Compound; Space group; System; Method; Remark; Result; observed
CoNi2MgC; P4/mmm, No. 123; -; PBEsol; -; "crystal density 6.670 g/cm³; mean distance to the closest neighbouring atom 2.023 Å; average distance from Co to its 2 nearest neighbors 1.841 Å; average distance from Ni to its 2 nearest neighbors 1.896 Å"; -
MgZn2O3; P63mc, No. 186; -; r2SCAN+D4; -; calculated VBM–CBM gap 1.88 eV; MgZn2O3 (alloy, P63mc): band gap = 3.99 eV (film, optical transmission)
Sn6SiS6O2; Imm2, No. 44; -; rVV10; -; highest Γ-point phonon frequency of the simulation cell 825.8 cm-1; -
Ti3WIr2; P4/mmm, No. 123; -; HSE06; doubtful: it includes the strain energy of another functional's geometry; E_form -0.74 eV/atom; -
Zr3Ag3Cu2; P-62m, No. 189; -; PBEsol; -; E_form -0.08 eV/atom; -
CBrN; Pmmn, No. 59; at 8 GPa; PBEsol+D3(BJ); -; lowest q = 0 optical phonon frequency ν_opt (minus sign if imaginary) 100.9 cm-1; -
RbHgBiF6; P312; -; LDA; -; calculated VBM–CBM gap 3.37 eV; -
Sr2BeAs2; Cmc21; -; r2SCAN; -; electronic density of states near the Fermi level (within about 0.2 eV) 0.041 states/eV per atom; -